DFT results

CoRuF6 in R-3, No. 148 was studied in r2SCAN, where its largest atomic moment equals 2.64 μB and its magnetisation equals 0.00 T.
Lu2MnPd2 in Cmce was studied in r2SCAN, where its net moment equals 0.00 μB/atom.
AlOBr in Pmmn was studied in r2SCAN, where its calculated band gap equals 4.86 eV.
LiV(PO4)F2 in P-1 was studied in r2SCAN+U, where its energy of formation equals -2.70 eV/atom.
Within r2SCAN+U, CoMn2O4 in Cmcm is found to have a volume of 9.7 Å³/atom.
Li3Ni2Sb2 in I-42d, No. 122 was studied in r2SCAN, where its net moment equals 0.00 μB/atom.
Within r2SCAN, Rb2Au3 in R-3m, No. 166 is found to have an energy of formation of -0.26 eV/atom.
Within r2SCAN+rVV10, Ac5SbSe4 in R-3m, No. 166 is found to have a mean binding energy of F in the voids of 5.67 eV per atom, a swelling on filling with F of 4.6 %, an energy above rivals once filled with F of 67 meV per atom, a mean binding energy of the F that fills it of 5.67 eV, a size of the change of volume for each F atom added of 7.5 Å³ and a F atoms taken up per formula unit of 2.
AgLaMn2O6 in Imma, No. 74 was studied in PBE, where its calculated band gap equals 0.11 eV.
PbSb2O6-type SrSb2O6 in P-31m was studied in HSE06, where its calculated least direct gap equals 5.11 eV.
CoPd3Cl8 in R-3m, No. 166 was studied in r2SCAN+U, where its largest atomic moment equals 2.68 μB, its magnetisation equals 0.00 T and its lead of parallel spins over the best other order equals -3 meV per magnetic atom.
CrReO3F3 in P1, No. 1 was studied in r2SCAN+U, where its bulk modulus equals 34 GPa.
Within HSE06, Sr3Sc2O5Cl2 in Cmmm, No. 65 is found to have a volume of 19.1 Å³/atom.
Y3Ni2CuAl3 in P-62m, No. 189 was studied in r2SCAN, where its energy of formation equals -0.54 eV/atom.
Within r2SCAN+rVV10, MnSe in P4/nmm, No. 129 is found to have a volume of 23.1 Å³/atom. In experiments on MnSe (P63mc), the volume is 24.70 Å³/atom (diffraction).
Within GW (G0W0 from r2SCAN), SiO2N in I41/amd is found to have a calculated band gap of 10.97 eV.
Cs4Sc3F13 in P4/mmm, No. 123 was studied in r2SCAN, where its net moment equals 0.00 μB/atom.
K5Th2F13 in Amm2, No. 38 was studied in r2SCAN, where its calculated least direct gap equals 6.29 eV.
Within r2SCAN+rVV10, CsRbTe in P-62m is found to have a density of 4.01 g/cm³, an energy above competing phases of 5 meV/atom and a cohesive energy of 2.61 eV/atom.
TlMnBr4 in R-3 was studied in r2SCAN, where its net moment equals 0.67 μB/atom.
Within PBE, Ta4VB4 in Immm, No. 71 is found to have a net moment of 0.00 μB/atom.
Hf2Ta3C5 in I4/mmm, No. 139 was studied in r2SCAN, where its density equals 13.76 g/cm³, its energy above competing phases equals 22 meV/atom, its cohesive energy equals 8.33 eV/atom and its states at Fermi level equals 0.27 per eV per atom.
Within r2SCANh, LiAc3SnS7 in P6_3, No. 173 is found to have a volume of 25.3 Å³/atom.
Co4Ga3Ge in R3 was studied in r2SCAN, where its net moment equals 0.40 μB/atom.